{"compound": "orthorhombic ordered Cd0.4Hg0.4Zn0.2S", "space_group": "Imm2, No. 44", "method": "LDA", "volume per atom [A^3/atom]": 23.3}
{"compound": "cubic tin(II) oxide", "space_group": "Fm-3m, No. 225", "method": "optB88-vdW", "volume per atom [A^3/atom]": 17.3, "experiment": "SnO (P4/nmm): volume 18.13 Å³/atom (296 K, diffraction)"}
{"compound": "Pt2PdNiSi4", "space_group": "Pm", "method": "r2SCAN", "volume per atom [A^3/atom]": 14.2}
{"compound": "hexagonal lutecium", "space_group": "P6_3/mmc, No. 194", "method": "PBE", "volume per atom [A^3/atom]": 29.1, "experiment": "volume 29.50 Å³/atom (diffraction)"}
{"compound": "tetragonal ordered Zr0.75Ti0.25O2", "space_group": "I-42m, No. 121", "method": "PET-OMat-S (machine-learned potential)", "volume per atom [A^3/atom]": 11.3}
{"compound": "Li5Zr2Co3O10", "space_group": "P1", "method": "PBE+U", "volume per atom [A^3/atom]": 10.0}
{"compound": "TiSi4C5", "space_group": "R3m", "system": "at 2 GPa", "method": "SevenNet-l3i5+D3(BJ) (machine-learned potential)", "volume per atom [A^3/atom]": 10.6}
{"compound": "orthorhombic FeCoNi", "space_group": "Imm2, No. 44", "system": "+1% biaxial strain in the (001) plane", "method": "MEAM (force field)", "volume per atom [A^3/atom]": 11.5}
{"compound": "tetragonal potassium acid fluoride", "space_group": "I4/mcm, No. 140", "system": "+1.2% biaxial strain in the (110) plane", "method": "PBE", "volume per atom [A^3/atom]": 14.5, "experiment": "unstrained KHF2 (I4/mcm): volume 13.68 Å³/atom (diffraction)"}
{"compound": "CsCl-type ScRu", "method": "SCAN", "volume per atom [A^3/atom]": 16.2, "experiment": "volume 16.43 Å³/atom (diffraction)"}
{"compound": "monoclinic In2Ga2NAs3", "space_group": "Pm, No. 6", "method": "PBEsol", "volume per atom [A^3/atom]": 21.8}
{"compound": "hexagonal YAlS3", "space_group": "P6_3/mmc, No. 194", "system": "at 2.5 GPa", "method": "r2SCAN", "volume per atom [A^3/atom]": 21.3}
{"compound": "SnSi2O6", "space_group": "C222", "method": "PBE", "volume per atom [A^3/atom]": 16.7}
{"compound": "B2 MnNi", "method": "AM05", "volume per atom [A^3/atom]": 11.8, "experiment": "volume 13.23 Å³/atom (diffraction)"}
{"compound": "WCoSi", "space_group": "P3112", "method": "LDA", "volume per atom [A^3/atom]": 12.4}
{"compound": "galena (lead monosulfide)", "space_group": "Fm-3m, No. 225", "method": "TPSS", "volume per atom [A^3/atom]": 26.6, "experiment": "volume 25.91 Å³/atom (150 K, diffraction)"}
{"compound": "SiGe", "space_group": "Cm", "method": "GFN1-xTB (tight binding)", "volume per atom [A^3/atom]": 23.1}
{"compound": "trigonal ordered HgS0.5Se0.25Te0.25", "space_group": "P3m1, No. 156", "system": "-2% biaxial strain in the (11-20) plane", "method": "Stillinger-Weber (force field)", "volume per atom [A^3/atom]": 27.2}
{"compound": "trigonal PbSi2CGe2", "space_group": "P3m1, No. 156", "system": "+0.8% biaxial strain in the (0001) plane", "method": "rVV10", "volume per atom [A^3/atom]": 19.9}
{"compound": "NiHgAl4", "space_group": "R-3m", "system": "-1% biaxial strain in the (0001) plane", "method": "MACE-MPA-0 (machine-learned potential)", "volume per atom [A^3/atom]": 17.5}
{"compound": "tetragonal TaRuCoAl", "space_group": "P4mm, No. 99", "system": "at 4 GPa", "method": "PBE", "volume per atom [A^3/atom]": 13.8}
{"compound": "cubic LiAgSe", "space_group": "F-43m, No. 216", "method": "PBE+D3(BJ)", "volume per atom [A^3/atom]": 19.3}
{"compound": "zinc-blende indium monoarsenide", "space_group": "F-43m, No. 216", "system": "+2% uniaxial strain along [111]", "method": "GFN1-xTB (tight binding)", "volume per atom [A^3/atom]": 28.3, "experiment": "unstrained InAs (F-43m): volume 27.79 Å³/atom (diffraction)"}
{"compound": "orthorhombic AuAg2CuIn12", "space_group": "Pmm2, No. 25", "system": "-0.8% biaxial strain in the (100) plane", "method": "PBEsol", "volume per atom [A^3/atom]": 23.6}